Calculated properties

Calculations on lithium hydroxide (LiOH) [P4/nmm] with GW (G0W0 from PBE) yield a calculated band gap of 7.55 eV.

With DFT-PBEsol, we obtain for NiZrO₃ [R3̄] a calculated band gap of 1.27 eV.

With HSE06@PBE, we obtain for Ba₂ZrHfO₆ [P4/mmm] a calculated band gap of 5.13 eV.

Calculations on SnSi₂O₆ [C222] with GLLB-SC yield a calculated band gap of 6.17 eV.

Calculations on HfZr₂O₆ [I4/mmm] (at 6 GPa) with DFT-PBEsol yield a calculated band gap of 3.44 eV.

With DFT (r2SCAN), we obtain for indium(I) iodide (InI) [Cmcm] (at 1.5 GPa) a calculated band gap of 1.12 eV.

Calculations on monoclinic tungsten diphosphide (+3% uniaxial strain along [010], other dimensions held) with DFT-PBE yield a calculated band gap of 0.00 eV. When unstrained WP2 (Cmc21) is measured, the band gap is 0 eV (a metal, no gap).

With rev-vdW-DF2, we obtain for YTaN₂F₂ [P4̄m2] a calculated band gap of 1.93 eV.